Compound, Space group, observed, Method, Result
Sr₂CaTeO₆, "Fm3̄m, cubic", Sr2CaTeO6 (P21/c): volume = 13.91 Å³/atom (diffraction), r2SCAN meta-GGA, average volume per atom 14.0 Å³ per atom
Cu₃InTe₄, "P4̄m2, tetragonal", -, r2SCAN+rVV10, average partial charge on copper by Bader partitioning 0.21 e; average partial charge on indium by Bader partitioning 0.77 e; average partial charge on tellurium by Bader partitioning -0.35 e
Cu₂MgSe₂, "Pnnm, orthorhombic", -, r2SCAN meta-GGA, formation enthalpy -0.61 eV per atom
V₂RuRh₃, "P2/m, monoclinic", -, r2SCAN meta-GGA, largest on-site spin moment (sphere-integrated) 0.73 μ_B
La₃Cu₄P₄, "Immm, orthorhombic", -, r2SCAN meta-GGA, "CIE L* 73; CIELAB a* (+ red, − green) -1; colour coordinate b* 3; CIELAB chroma 4"
Sr₃PdAs₄, "Immm, orthorhombic", -, r2SCAN+rVV10, ⟨ε2^inter⟩ (800–2500 nm) 6.4
Fe2Ni2Ir, C2/m, -, r2SCAN meta-GGA, d ln μ/d ln V of the magnetic moment μ 0.60; bulk modulus 213 GPa
Cs2MgU2Te6, C2/m, -, r2SCAN+rVV10, unsigned quadrupole coupling constant (QCC) of Mg 1.07 MHz; highest nuclear quadrupole resonance frequency of magnesium 0.298 MHz
C16H15FO4, P-1, -, r2SCAN+rVV10, DOS effective mass md* of the conduction band 7.8 m₀; effective density of states for electrons at T = 300 K 5.5e+20 cm⁻³; E_CB2 − E_CB1 0.10 eV; effective hole mass for density of states calculations 16 m₀; Nv at 300 K 1.6e+21 cm⁻³; VB1–VB2 splitting 0.22 eV
Ra₃Cm₂MoO₉, "P3̄m1, trigonal", -, r2SCAN meta-GGA, average volume per atom 16.8 Å³ per atom
C14H17FN2O2S, P21, -, r2SCAN+rVV10, nearest-neighbour C–H distance 1.08 Å; nearest-neighbour C–O distance 1.22 Å; nearest-neighbour C–F distance 1.35 Å; nearest-neighbour C–N distance 1.37 Å; distance between nearest carbon atoms 1.38 Å; nearest-neighbour O–S distance 1.49 Å
LuCr₄Al₈, "I4/mmm, tetragonal", -, r2SCAN meta-GGA, EFG Vzz (Lu) 10.9 ×10²¹ V/m²; asymmetry parameter η of the Lu EFG tensor 0.00; unsigned quadrupole coupling constant (QCC) of Lu 918 MHz; highest nuclear quadrupole resonance frequency of lutetium 197 MHz; EFG Vzz (Cr) -3.34 ×10²¹ V/m²; asymmetry parameter η of the Cr EFG tensor 0.07
Ba5Re3O15Br, P63cm, -, r2SCAN meta-GGA, VB1–VB2 splitting 0.00 eV
Ba2CaWN4, Pmmn, -, HSE06 hybrid DFT, "calculated smallest direct band-gap energy Eg,dir 2.56 eV; calculated band gap with SOC 2.33 eV; calculated min. direct gap (incl. SOC) 2.56 eV"
BaFe(BO3)2, P-1, -, HSE06 hybrid DFT, "calculated smallest direct band-gap energy Eg,dir 1.44 eV"
La2Au5Ge3, Ibam, -, r2SCAN meta-GGA, lanthanum 5d occupation number per atom 2.1; band center ε_5d − EF of occupied La states -2.58 eV; lanthanum 4f occupation number per atom 0.2; band center ε_4f − EF of occupied La states -2.01 eV; gold 5d occupation number per atom 9.6; band center ε_5d − EF of occupied Au states -5.00 eV